Computed values

the cesium platinum phosphide CsPtP in P-6m2 was studied in DFT (r2SCAN), where its mean atomic volume equals 27.4 Å³/atom.

Within hybrid DFT (HSE06), 2H-LiNbS<sub>2</sub> is found to have a mean atomic volume of 15.6 Å³/atom. In experiments on LiNbS2 (P63/mmc), the volume is 15.49 Å³/atom (diffraction).

tetraphosphorus heptoxide (P<sub>4</sub>O<sub>7</sub>) in P1 was studied in hybrid DFT (HSE06), where its mean atomic volume equals 16.8 Å³/atom. As measured, P4O7 (P21/c) has a volume of 15.11 Å³/atom (diffraction).

Within r²SCAN+U, the rhodium molybdenum oxide Rh<sub>2</sub>MoO<sub>6</sub> in P4<sub>2</sub>/mnm is found to have a mean atomic volume of 10.7 Å³/atom. In experiments on it, the volume is 10.68 Å³/atom (diffraction).

Within r²SCAN+D3, K(NH<sub>3</sub>)<sub>2</sub>NH<sub>2</sub> in C222<sub>1</sub> is found to have a mean atomic volume of 8.9 Å³/atom.

the lithium magnesium palladium germanide Li<sub>3</sub>Mg<sub>2</sub>Pd<sub>3</sub>Ge<sub>3</sub> in P3m1 was studied in DFT-PBEsol, where its mean atomic volume equals 15.2 Å³/atom.

Within DFT (r2SCAN), ThBeSi3 in I4mm is found to have a mean atomic volume of 16.7 Å³/atom.

Within r²SCAN+rVV10, Si<sub>3</sub>Cl<sub>4</sub>F<sub>6</sub> in P-1 is found to have a mean atomic volume of 20.3 Å³/atom.